DFT results

When Ca2BiTaO6 [P4/mmm] is calculated with DFT (PBEsol), the density of states N(E) averaged over approximately EF ± 0.2 eV is 0.113 states/eV per atom.
When K2CoTiO4 [Pmm2] is calculated with PET-OMat-S (machine-learned potential), the volume per atom is 13.2 Å³/atom.
When RbGeI3 [Pm-3m] is calculated with hybrid DFT (HSE06), the theoretical bandgap energy is 0.49 eV.
When ZnCd2 [I4/mcm] is calculated with PET-OMAD-S (machine-learned potential), the volume per atom is 19.0 Å³/atom.
When Ti2S3Te [R-3m] is calculated with SevenNet-l3i5 (machine-learned potential), the elastic modulus C44 is 24.67 GPa, the Poisson's ratio (Hill) is 0.311, the polycrystalline longitudinal sound velocity is 4.173 km s⁻¹, the aggregate shear-wave velocity VS is 2.186 km s⁻¹ and the Debye temperature from elastic wave velocities is 261.2 K.
When tantalum pentoxide (Ta2O5) [Cmmm] is calculated with rev-vdW-DF2, the mh* (harmonic average over directions) is 2.028 m_e.
When Nb6AsP5 [C2] (uniaxially strained by +3% along [100]) is calculated with DFT (PBE), the largest As–ligand distance in the first coordination shell is 2.629 Å and the average transverse strain is -0.663 %.
When Ca2ScNbO6 [P4/mmm] is calculated with MACE-MPA-0+D3(BJ) (machine-learned potential), the volume per atom is 13.1 Å³/atom.
We ran DFT (PBE) on Ni2SeS [P-6m2] (sheared by +5.4% between the [1-100] and [0001] axes) (remark: doubtful: the average over energy may be far from the value at the Fermi level itself, and can even change the other way) and found that its density of states N(E) averaged over approximately EF ± 0.2 eV is 0.656 states/eV per atom.
We ran MACE-MPA-0 (machine-learned potential) on NiCu [C2/m] and found that its heat of formation is 0.03 eV/atom.
When scheelite-type AgTcO4 [I41/a] (+1% uniaxial strain along [001]) is calculated with DFT (r2SCAN), the electron effective mass is 1.14 m_e.
When BaSrRu2O6 [Imm2] (P = 10 GPa) is calculated with DFT (r2SCAN), the density of states N(E) averaged over approximately EF ± 0.2 eV is 0.233 states/eV per atom, the DOS spin polarization near EF is -90.57 % and the max. atomic spin moment ms is 1.399 μB.
We ran rev-vdW-DF2 on Ge2Sc2Te5 [R3m] and found that its volume per atom is 28.8 Å³/atom.
We ran DFT (LDA) on Sn2Ge2SSe3 [Pm] and found that its mh* (harmonic average over directions) is 0.231 m_e.
When MnNiP2 [P-3m1] is calculated with PET-OMat-S (machine-learned potential), the elastic modulus C44 is 118.4 GPa, the Poisson's ratio (Hill) is 0.282, the polycrystalline longitudinal sound velocity is 6.549 km s⁻¹, the aggregate shear-wave velocity VS is 3.609 km s⁻¹ and the Debye temperature from elastic wave velocities is 515.1 K.
We ran DFT (LDA) on Al2PAs [P3m1] (uniaxially strained by +1% along [0001]) and found that its average transverse strain is -0.211 %.
When MgCdHfGeO6 [R3] is calculated with SevenNet-0 (machine-learned potential), the heat of formation is -2.31 eV/atom.
We ran WC on BiRuO3 [R3c] (uniaxially strained by +1.5% along [0001]) and found that its density of states N(E) averaged over approximately EF ± 0.2 eV is 0.720 states/eV per atom.
When Ge4Se3Te [Pm] is calculated with r2SCAN+rVV10, the heat of formation is -0.15 eV/atom.
We ran DFT (PBEsol) on Mg3Cd5 [P3m1] (under uniaxial strain of +3% in the [1-100] direction, other dimensions fixed) and found that its nearest-neighbor distance averaged over all atoms is 3.045 Å, its min. Cd–1NN distance is 3.038 Å and its largest Cd–ligand distance in the first coordination shell is 3.215 Å.
When TiMo2ReS8 [Pmm2] (+1% biaxial strain in the (010) plane) is calculated with PBE+D3(BJ), the volume per atom is 17.4 Å³/atom.
When SbFeO2F2 [C2/c] (under biaxial strain of +2% in the (100) plane, other dimensions fixed) is calculated with DFT (PBEsol) (remark: doubtful), the mh* (harmonic average over directions) is 1.003 m_e.
When BaMnSb2 [I4/mmm] (P = 1.5 GPa) is calculated with PET-OMat-S (machine-learned potential), the volume per atom is 29.2 Å³/atom. Experimentally, BaMnSb2 (I4/mmm) at ambient pressure has a volume of 31.22 Å³/atom (diffraction).
We ran DFT (PBE) on RhIrO4 [Cmmm] (+2% biaxial strain parallel to (100)) and found that its unit cell dimension a is 6.330 Å, its lattice parameter b is 6.574 Å, its unit cell dimension c is 3.215 Å, its theoretical density is 8.916 g/cc, its nearest-neighbor distance averaged over all atoms is 1.985 Å and its min. Ir–1NN distance is 1.943 Å.